Simulation summary

barium platinum tin germanide (BaPtSnGe2) [I4mm, No. 107] | DFT (LDA) | theoretical band gap 0.00 eV
LiCuHgSnS4 [I-4, No. 82] | hybrid DFT (HSE06) | theoretical band gap 1.48 eV
gold aluminum selenide (AuAlSe2) [P4_2/m, No. 84] | DFT (LDA) | theoretical band gap 2.17 eV
SiC [Cmmm, No. 65], +4.5% [010]/[100] shear strain | GFN1-xTB (tight binding) | theoretical band gap 0.00 eV; vs measured: unstrained SiC (4H, P63mc): band gap = 3.23 eV (approximate)
MgPd5 [Cmmm], at 3 GPa | hybrid DFT (HSE06) | theoretical band gap 0.00 eV
Te2O3F2 [P-1, No. 2] | HSE06+D3(BJ) | theoretical band gap 4.77 eV
AgCdVSO3 [P1, No. 1] | r2SCANh | theoretical band gap 2.99 eV
InGaAlAs3 [Imm2] | hybrid DFT (HSE06) | theoretical band gap 1.32 eV
SrCu intermetallic [R-3m, No. 166], ε_[0001] = -1%, uniaxial | hybrid DFT (HSE06) | theoretical band gap 0.00 eV
beta-Sn [I4_1/amd, No. 141], ε_[100] = -3.6%, uniaxial | HSE12s | theoretical band gap 0.00 eV; vs measured: unstrained Sn (I41/amd): band gap = 0 eV (a metal, no gap)
CaCdOSe [P63mc] | MS1 | theoretical band gap 1.62 eV
Zr4Pd4LiAg3 intermetallic [Imm2, No. 44] | hybrid DFT (HSE06) | theoretical band gap 0.00 eV
strontium ruthenium iron germanide (SrRuFeGe2) [F222, No. 22] | hybrid DFT (HSE06) | theoretical band gap 0.00 eV
strontium titanium oxide (SrTiO3) [R-3, No. 148] | HSE03 | theoretical band gap 5.12 eV; vs measured: SrTiO3 (cubic perovskite): band gap = 3.25 eV (indirect)
yttrium niobium oxide (YNbO4) [P2/c, No. 13] | DD-r2SCANH | theoretical band gap 5.80 eV; vs measured: YNbO4 (monoclinic fergusonite, C2/c): band gap = 4.55 eV (powder, UV-vis diffuse reflectance)
TiPtAl2 intermetallic [P4/mmm, No. 123], lattice fixed to that of TiCuAl2 | DFT (LDA) | theoretical band gap 0.00 eV
WGe2 [I4/mmm], +1% uniaxial strain along [110] | hybrid DFT (HSE06) | theoretical band gap 0.00 eV
BaB2HfO6 [R-3], +2% uniaxial strain along [11-20], other dimensions held | hybrid DFT (HSE06) | theoretical band gap 6.51 eV
Au6Bi3Te2Se [Cm, No. 8] | hybrid DFT (HSE06) | theoretical band gap 0.00 eV
KNa2Sb [Fm-3m], +1.6% biaxial strain in the (001) plane | HSE06@PBE | theoretical band gap 1.33 eV; vs measured: unstrained KNa2Sb (Fm-3m): band gap = 1.0 eV
K2AgOI [P4/mmm, No. 123] | hybrid DFT (HSE06) | theoretical band gap 2.31 eV
lutetium iron silicide (LuFe2Si2) [I4/mmm, No. 139] | hybrid DFT (HSE06) | theoretical band gap 0.00 eV
ZnGaSbTe [R3m, No. 160] | evGW0@r2SCAN | theoretical band gap 1.55 eV
SrCaMgS3 [C2/c] | CAM-B3LYP | theoretical band gap 6.57 eV